{"compound": "B2 ZrPd", "space_group": "Pm-3m", "method": "r²SCAN", "formation energy per atom [eV per atom]": -0.6, "expt.": "ZrPd (Cm): formation enthalpy = -122.6 kJ/mol (high-temperature mixing calorimetry at 1400 K)"}
{"compound": "Hg2SiTe4", "space_group": "I-4", "method": "DD-r2SCANH with spin-orbit coupling", "DD-r²SCANH direct–fundamental gap difference E_g,dir − E_g [eV]": 0.00}
{"compound": "GaTeCl", "space_group": "P63mc", "method": "r2SCAN+rVV10", "crystallographic density D_x [g/cm3]": 4.22, "formation energy ΔE_cp relative to the most competing phases [meV/atom]": 32, "cohesion energy [eV per atom]": 3.13, "expt.": "GaTeCl (phase not stated): density = 4.17 g/cm³"}
{"compound": "LiPd3Al6", "space_group": "P-3m1", "method": "r²SCAN", "crystallographic density D_x [g/cm3]": 5.10, "formation energy ΔE_cp relative to the most competing phases [meV/atom]": 14, "cohesion energy [eV per atom]": 4.20, "electronic DOS g(E_F) [per eV per atom]": 0.29}
{"compound": "ordered Zr0.5Ti0.5O2", "space_group": "Pc", "method": "HSE06", "calculated smallest direct band-gap energy E_g,dir [eV]": 4.65, "expt.": "Zr0.5Ti0.5O2 (alloy, Pbcn): band gap = 3.65 eV (diffuse reflectance at room temperature)"}
{"compound": "GeMoAsTe2", "space_group": "P-3m1", "method": "rev-vdW-DF2", "crystallographic density D_x [g/cm3]": 6.61, "formation energy ΔE_cp relative to the most competing phases [meV/atom]": 72}
{"compound": "NaZrMnH6", "space_group": "P4/nmm", "method": "r²SCAN", "crystallographic density D_x [g/cm3]": 3.76, "formation energy ΔE_cp relative to the most competing phases [meV/atom]": -81, "cohesion energy [eV per atom]": 3.06}
{"compound": "CsBSe2", "space_group": "C2/c", "method": "DD-r2SCANH with spin-orbit coupling", "calculated VBM–CBM gap [eV]": 4.2}
{"compound": "Th2AlH4", "space_group": "I4/mcm", "method": "r2SCAN+rVV10", "charge-current spin polarization P_j (majority spin positive) [%]": 0.0, "root-mean-square Fermi speed ⟨v_F²⟩^(1/2) [10⁵ m/s]": 5.50, "minimum plasma frequency over all directions [eV]": 3.01, "ρλ product [10⁻¹⁶ Ω m²]": 24.9, "(ρλ)_min (best transport axis) [10⁻¹⁶ Ω m²]": 18.4, "worst-axis ρλ product [10⁻¹⁶ Ω m²]": 30.2}
{"compound": "iodine(I) bromide (IBr)", "space_group": "Cmcm", "method": "HSE06", "calculated VBM–CBM gap [eV]": 2.1}
{"compound": "Sc2Ir", "space_group": "Pnma", "method": "r²SCAN", "crystallographic density D_x [g/cm3]": 7.83, "formation energy ΔE_cp relative to the most competing phases [meV/atom]": 25, "cohesion energy [eV per atom]": 5.89, "electronic DOS g(E_F) [per eV per atom]": 1.24}
{"compound": "YZrNbN3", "space_group": "R3m", "method": "r2SCAN+rVV10", "crystallographic density D_x [g/cm3]": 7.13, "cohesion energy [eV per atom]": 6.96, "electronic DOS g(E_F) [per eV per atom]": 0.252}
{"compound": "CaYbIn4", "space_group": "P-6m2", "method": "r²SCAN", "crystallographic density D_x [g/cm3]": 6.99, "formation energy ΔE_cp relative to the most competing phases [meV/atom]": 2, "cohesion energy [eV per atom]": 2.87, "electronic DOS g(E_F) [per eV per atom]": 0.21}
{"compound": "scandium sesquiselenide (Sc2Se3)", "space_group": "R-3", "method": "r2SCAN, of the electrons alone, at long wavelengths", "refractive index": 2.930, "birefringence Δn": 0.066}
{"compound": "Ag2MnHfS4", "space_group": "Pm", "method": "r2SCAN+rVV10", "maximum local magnetic moment [Bohr magnetons]": 4.21, "saturation magnetic polarisation J_s [T]": 0.00, "lowest energy among non-FM spin configurations, referenced to FM [meV per magnetic atom]": -27}
{"compound": "ZrHg3", "space_group": "Pm-3m", "method": "r²SCAN", "formation energy per atom [eV per atom]": -0.1}
{"compound": "ordered W0.5Mo0.5Te2", "space_group": "P-6m2", "method": "HSE06+D3", "formation energy per atom [eV per atom]": -0.2}
{"compound": "orthorhombic cupric telluride", "method": "isotropic Eliashberg theory in PBEsol", "superconducting T_c within the isotropic approximation to Eliashberg theory [K]": 0.6}
{"compound": "K2HgO2", "space_group": "I4/mmm", "method": "HSE06", "optical permittivity ε_opt": 2.80, "lowest optical phonon frequency at Γ [cm-1]": 86, "wavenumber of the highest vibrational mode at the Brillouin zone center with TO–LO splitting [cm-1]": 706}
{"compound": "CuNiCr2O6", "space_group": "R3", "method": "r2SCAN+U", "average volume per atom [Å³/atom]": 10}
{"compound": "Rb3TbF6", "space_group": "I4/m", "method": "HSE06", "remark": "4f levels left out", "calculated smallest direct band-gap energy E_g,dir [eV]": 8.15}
{"compound": "orthorhombic perovskite TmRhO3", "method": "r²SCAN", "average volume per atom [Å³/atom]": 11}
{"compound": "Ga2GeSe2", "space_group": "P3m1", "method": "r2SCAN+rVV10", "electron effective mass in the lightest direction [m_e]": 0.12, "effective electron mass m_n* in the direction of largest mass [m_e]": 0.13, "electron DOS mass [m_e]": 0.12, "splitting between the lowest and next conduction bands at the conduction band minimum [eV]": 0.77, "minimum energy separation to the next conduction band for states near the CBM [eV]": 0.63, "m_h* along the lightest direction [m_e]": 0.28}
{"compound": "CuTaO3", "space_group": "R-3c", "method": "r²SCAN", "average volume per atom [Å³/atom]": 11}
{"compound": "NaLiBeI4", "space_group": "I-4", "method": "r2SCAN+rVV10", "crystallographic density D_x [g/cm3]": 3.50, "cohesion energy [eV per atom]": 2.82}
{"compound": "Ag7O8", "space_group": "Fm-3m", "method": "r²SCAN", "total magnetic moment per atom [μB/atom]": 0.0}
{"compound": "SrSn2Cl6", "space_group": "P2_12_12_1", "method": "r2SCAN+rVV10", "pressure coefficient of the mean refractive index [10⁻³ per GPa]": 49.27, "maximum stress-optic constant C [per TPa]": 18.02, "maximum acousto-optic figure of merit M_2 for longitudinal waves [10⁻¹⁵ s³/kg]": 93.59, "max. Brillouin FOM (n⁷p²/ρv) [10⁻⁹ m² s/kg]": 1135}
{"compound": "Pb2ThO4", "space_group": "I4/mmm", "method": "HSE06", "calculated VBM–CBM gap [eV]": 2.6}
{"compound": "MnSbS2Cl", "space_group": "Pnma", "method": "r2SCAN+rVV10", "maximum local magnetic moment [Bohr magnetons]": 4.31, "saturation magnetic polarisation J_s [T]": 0.00, "lowest energy among non-FM spin configurations, referenced to FM [meV per magnetic atom]": -32}
{"compound": "TlCaCl3", "space_group": "Pnma", "method": "r2SCAN+rVV10", "formation energy per atom [eV per atom]": -2.2}
{"compound": "K2NaCl3", "space_group": "P-3m1", "method": "r2SCAN+rVV10", "formation energy per atom [eV per atom]": -2.2}
{"compound": "AgCuSe2", "space_group": "P-4m2", "method": "r²SCAN", "crystallographic density D_x [g/cm3]": 6.01, "formation energy ΔE_cp relative to the most competing phases [meV/atom]": 77, "cohesion energy [eV per atom]": 3.03, "electronic DOS g(E_F) [per eV per atom]": 0.65}